Simulation summary

Mg7MnO8 (space group P4/mmm), +1% uniaxial strain along [110], other dimensions held
functional: MACE-MPA-0+D3(BJ) (machine-learned potential)
energy relative to the unstrained cell: 0.880 meV/atom
uniaxial stress, positive in tension: 2.881 GPa

TiAsO4F (space group C2/m)
functional: r2SCAN
calculated band gap: 3.40 eV

LaTa2Ge2 (space group I4/mmm), ε_biax = -1.5% in the (100) plane
functional: PET-OMAD-S (machine-learned potential)
energy relative to the unstrained cell: 1.535 meV/atom
mean in-plane stress, positive in tension: -0.785 GPa

InAl4AsSb4 (space group I-4), at a pressure of 1 GPa
functional: HSEsol
calculated band gap: 1.71 eV

CdHgZn2Te4 (space group Cm), ε_biax = +0.5% in the (001) plane
functional: PBEsol
energy relative to the unstrained cell: 0.176 meV/atom
mean in-plane stress, positive in tension: 0.298 GPa

VRuCrPt (space group Pmmm)
functional: MACE-MPA-0 (machine-learned potential)
formation energy: -0.25 eV/atom

Ni3Al (space group I4/mmm)
functional: PET-OMat-S (machine-learned potential)
shear modulus (Hill average): 73.36 GPa
Young's modulus (Hill average): 193.9 GPa
elastic constant C11: 251.4 GPa
elastic constant C12: 127.2 GPa
elastic constant C13: 165.3 GPa
elastic constant C33: 213.3 GPa
observed: Ni3Al (L1_2, Pm-3m): shear modulus 77.3 GPa, Young's modulus 203.1 GPa

Pd3Ni3Ag2AuSn6 (space group R3), ε_biax = -1% in the (10-10) plane
functional: PET-OMAD-S (machine-learned potential)
volume: 17.5 Å³/atom

FeIn4 (space group Im-3m)
functional: r2SCAN
formation energy: 0.03 eV/atom

Ga3PAs2 (space group Immm), fixed In3PAs2 cell
functional: r2SCAN
mean distance to the nearest neighbour: 2.680 Å
mean distance from the Ga site to its 6 nearest neighbours: 2.816 Å

C6H8N10O10 (space group P-1), ε_biax = +1% in the (001) plane
functional: rVV10
volume: 10.0 Å³/atom
observed: unstrained C6H8N10O10 (P-1): volume 10.11 Å³/atom (173 K, diffraction)

Ni3Te4 (space group R-3m)
functional: HSE06
volume: 20.0 Å³/atom

Cs2TaBr6 (space group P-3m1)
functional: MACE-MPA-0 (machine-learned potential)
lowest optical phonon at the zone centre (negative if imaginary): 24.49 cm⁻¹

Mo5Ni4 (space group I4/mmm), under uniaxial strain of +1% in the [110] direction
functional: PBEsol
volume: 13.1 Å³/atom

cubic indium digermanate, ε_biax = -1.5% in the (111) plane
functional: HSE06
volume: 10.3 Å³/atom
observed: unstrained In2Ge2O7 (C2/m): volume 12.73 Å³/atom (300 K, diffraction)

In3GaAs2Sb2 (space group Fmm2), ε_biax = -0.75% in the (001) plane
functional: PBEsol
calculated band gap: 0.00 eV